Simulation summary

formula & space group & case & functional & remark & result & experimental value \\
\hline
hafnium oxide (HfO$_{2}$) & Pca2$_{1}$ & +2% biaxial strain in the (001) plane & PBE0@PBE & - & theoretical band gap 7.01 eV & unstrained HfO2 (phase not stated): band gap 5.8 eV (approximate) \\
ZrMoN$_{2}$ & P$\bar{6}$m2 & at 10 GPa & DFT (PBEsol) & - & mean density of states in a window of roughly ±0.2 eV centred on E$_{F}$ 0.533 states/eV per atom; mean carrier speed at the Fermi energy 2.746 10⁵ m/s & - \\
CuCo2S4 & Fd-3m & at 2.5 GPa & DFT (PBEsol) & - & cell volume per atom 14.2 Å³ per atom & CuCo2S4 (Fd-3m) at ambient pressure: volume 15.14 Å³/atom (diffraction) \\
Y$_{2}$ScInN$_{4}$ & Cccm & - & PET-OMat-S+D3(BJ) (machine-learned potential) & - & bulk modulus K 166 GPa & - \\
InGa$_{5}$P$_{5}$As & P3m1 & -1% uniaxial strain along [0001] & HSE06@PBE & - & theoretical lowest direct bandgap 1.564 eV & - \\
Nb$_{2}$Mo$_{2}$SSe$_{7}$ & P3m1 & -1.6% uniaxial strain along [1-100] & PBE+D3(BJ) & doubtful & mean density of states in a window of roughly ±0.4 eV centred on E$_{F}$ 0.390 states/eV per atom & - \\
Pb3Zn2SeTe4 & C2/m & +1.6% uniaxial strain along [100], other dimensions held & DFT (r2SCAN) & - & mean NN distance 2.737 Å; shortest bond length from Zn to its first coordination sphere 2.571 Å; longest Zn bond length in the first coordination shell 2.719 Å & - \\
NaLiTa2O6 & R32 & +4.5% uniaxial strain along [1-100] & HSE06@PBE & - & theoretical lowest direct bandgap 4.626 eV & - \\
In$_{2}$SbAs & P$\bar{4}$m2 & - & DFT (PBE) & - & lowest zone-center optical phonon frequency (negative if imaginary) 44.13 cm-1 & - \\
Li3Bi & Fm-3m & at 2 GPa & DFT (PBE) & - & electron band mass 0.35 m_e & - \\
Sc$_{3}$InN$_{4}$ & C2/c & - & DFT (r2SCAN) & - & theoretical band gap 1.45 eV & - \\
Ga$_{3}$Ge$_{2}$ & P4/mbm & - & DFT (PBEsol) & - & mean density of states in a window of roughly ±0.2 eV centred on E$_{F}$ 0.477 states/eV per atom & - \\
Ni4GeSi & R-3m & - & MACE-MPA-0 (machine-learned potential) & - & ΔE$_{f}$ -0.29 eV/atom & - \\
In$_{3}$Al$_{2}$GaSe$_{6}$ & - & 2D slab, +2.25% uniaxial strain along a shortest lattice vector, other dimensions held & DFT (PBE) & doubtful & ionisation energy 6.08 eV & - \\
TiHf$_{2}$C$_{2}$N & I4mm & - & MACE-MPA-0 (machine-learned potential) & - & bulk modulus K 275 GPa & - \\
RbKHgO$_{2}$ & I4mm & -2.4% uniaxial strain along [001] & PBE0@PBE & - & theoretical band gap 4.38 eV & - \\